DFT results

Ba2GdInTe5 in Cmc21 was studied in optB88-vdW, where its a equals 4.584 Å, its cell length b equals 20.329 Å and its unit-cell edge length c equals 14.207 Å. In experiments on it, a = 4.501, b = 20.064, c = 14.078 Å (153 K, diffraction, on the paper's own axes).